Simulation summary

AuLaSn [Pnma, orthorhombic] by DFT-r2SCAN => B0 58 GPa
CsNaO3Pb [C2/c, monoclinic] by r2SCAN+rVV10 => B0 54 GPa
B6Re2W [Cmcm, orthorhombic] by DFT-r2SCAN => B0 344 GPa
EuPdSi [I4_1md, tetragonal] by DFT-r2SCAN => B0 83 GPa
CaCuLaSSe2 [Cmcm, orthorhombic] by r2SCAN+rVV10 => B0 66 GPa
Co2Ge2Sr [I4/mmm, tetragonal] by DFT-r2SCAN => B0 81 GPa
CrVO4-type iron(III) vanadate by r2SCAN+U => B0 101 GPa; vs experiment: FeVO4 (P2/c): bulk modulus = 174 GPa (high-pressure powder XRD)
actinium(III) chloride [P6_3/m, hexagonal] by DFT-r2SCAN => B0 30 GPa